DFT results

## NaAg2AlCl6 (R3), +1.6% biaxial strain in the (10-10) plane
DFT-r2SCAN results
lattice constant c: 17.60 Å
density: 3.521 g/cm³
mean distance to the nearest neighbour: 2.432 Å
shortest distance from Ag to its first shell of neighbours: 2.604 Å
longest distance from Ag to its first shell of neighbours: 3.043 Å
strain normal to the (10-10) plane: -1.563 %

## CsLaS2 (R-3m), -0.8% biaxial strain in the (11-20) plane
DFT-r2SCAN results
lattice constant c: 24.06 Å
density: 4.288 g/cm³
mean distance to the nearest neighbour: 3.062 Å
shortest distance from La to its first shell of neighbours: 2.909 Å
longest distance from La to its first shell of neighbours: 2.924 Å
strain normal to the (11-20) plane: 0.510 %
observed: unstrained CsLaS2 (α-NaFeO2 type, R-3m): a = 4.306, c = 24.08 Å (X-ray diffraction)

## Ta4N5 (I4/m), -1% biaxial strain in the (100) plane
DFT-r2SCAN results
lattice constant c: 4.229 Å
density: 13.24 g/cm³
mean distance to the nearest neighbour: 2.092 Å
shortest distance from Ta to its first shell of neighbours: 2.061 Å
longest distance from Ta to its first shell of neighbours: 2.215 Å
strain normal to the (100) plane: 0.578 %
observed: unstrained Ta4N5 (tetragonal, I4/m): a = 6.84, c = 4.241 Å

## chalcopyrite CdGeAs2, -3.6% biaxial strain in the (100) plane
DFT-r2SCAN results
lattice constant c: 10.90 Å
density: 5.701 g/cm³
mean distance to the nearest neighbour: 2.468 Å
shortest distance from Cd to its first shell of neighbours: 2.625 Å
longest distance from Cd to its first shell of neighbours: 2.630 Å
strain normal to the (100) plane: 3.699 %
observed: unstrained CdGeAs2 (I-42d): a = 5.946, c = 11.213 Å; unstrained CdGeAs2 (chalcopyrite, I-42d): density = 5.6 g/cm³ (pycnometric)

## La2Pt8NiPd (P6/mmm), +1% biaxial strain in the (10-10) plane
DFT-r2SCAN results
lattice constant c: 17.48 Å
density: 15.11 g/cm³
mean distance to the nearest neighbour: 2.712 Å
shortest distance from Pd to its first shell of neighbours: 2.724 Å
longest distance from Pd to its first shell of neighbours: 2.737 Å
strain normal to the (10-10) plane: -0.949 %

## Fe3Ni2 (P4/mmm), +0.8% uniaxial strain along [100]
DFT-r2SCAN results
lattice constant c: 17.97 Å
density: 8.319 g/cm³
mean distance to the nearest neighbour: 2.503 Å
shortest distance from Fe to its first shell of neighbours: 2.499 Å
longest distance from Fe to its first shell of neighbours: 2.627 Å
mean transverse strain: -0.207 %

## InGa2 (I4/mmm), +2% biaxial strain in the (001) plane
DFT-r2SCAN results
remark: doubtful: the k-mesh, or the interpolation on it, may be too coarse
lattice constant c: 10.77 Å
density: 6.592 g/cm³
mean distance to the nearest neighbour: 2.936 Å
shortest distance from Ga to its first shell of neighbours: 2.837 Å
longest distance from Ga to its first shell of neighbours: 3.449 Å
strain normal to the (001) plane: -1.907 %

## Cr4Ru (I4/m), -3% biaxial strain in the (100) plane
DFT-r2SCAN results
lattice constant c: 2.762 Å
density: 8.998 g/cm³
mean distance to the nearest neighbour: 2.379 Å
shortest distance from Ru to its first shell of neighbours: 2.507 Å
strain normal to the (100) plane: 3.049 %

## Mo2O3 (R-3c), -2% uniaxial strain along [11-20]
DFT-r2SCAN results
lattice constant c: 16.91 Å
density: 7.652 g/cm³
mean distance to the nearest neighbour: 2.047 Å
shortest distance from O to its first shell of neighbours: 2.045 Å
longest distance from O to its first shell of neighbours: 2.128 Å
mean transverse strain: 0.564 %

## MoReS2Te2 (P-6m2)
rev-vdW-DF2 results
remark: doubtful
lattice constant c: 12.95 Å

## TlLi2BiCl6 (R-3)
DFT-r2SCAN results
remark: doubtful
lattice constant c: 23.00 Å

## Mn3Pt (P-4m2), -0.8% uniaxial strain along [100]
DFT-PBEsol results
lattice constant c: 3.761 Å
density: 11.90 g/cm³
mean distance to the nearest neighbour: 2.565 Å
shortest distance from Pt to its first shell of neighbours: 2.566 Å
longest distance from Pt to its first shell of neighbours: 2.683 Å
mean transverse strain: 0.280 %

## anti-Ruddlesden–Popper Ca4As2O, -1.5% biaxial strain in the (100) plane
DFT-HSE06 results
lattice constant c: 15.20 Å
density: 3.480 g/cm³
mean distance to the nearest neighbour: 2.542 Å
shortest distance from O to its first shell of neighbours: 2.238 Å
longest distance from O to its first shell of neighbours: 2.287 Å
strain normal to the (100) plane: 0.621 %
observed: unstrained Ca4As2O (I4/mmm): c = 15.449 Å

## Y2CuZn4Ga3 (P-4m2), -2% biaxial strain in the (100) plane
DFT-r2SCAN results
lattice constant c: 10.29 Å
density: 6.913 g/cm³
mean distance to the nearest neighbour: 2.550 Å
shortest distance from Y to its first shell of neighbours: 3.109 Å
longest distance from Y to its first shell of neighbours: 3.355 Å
strain normal to the (100) plane: 1.394 %

## t-Se, +4.5% uniaxial strain along [11-20]
r2SCAN+D3(BJ) results
lattice constant c: 4.995 Å
density: 4.771 g/cm³
mean distance to the nearest neighbour: 2.379 Å
shortest distance from Se to its first shell of neighbours: 2.379 Å
longest distance from Se to its first shell of neighbours: 2.381 Å
mean transverse strain: -1.319 %
observed: unstrained Se (gray, hexagonal, P3121): a = 4.364, c = 4.959 Å; unstrained Se (hexagonal chains, P3121): density = 4.81 g/cm³ (298 K)

## NiAu8 (I4/mmm), -1% uniaxial strain along [100]
DFT-r2SCAN results
lattice constant c: 4.050 Å
density: 17.94 g/cm³
mean distance to the nearest neighbour: 2.808 Å
shortest distance from Au to its first shell of neighbours: 2.779 Å
longest distance from Au to its first shell of neighbours: 2.994 Å
mean transverse strain: 0.443 %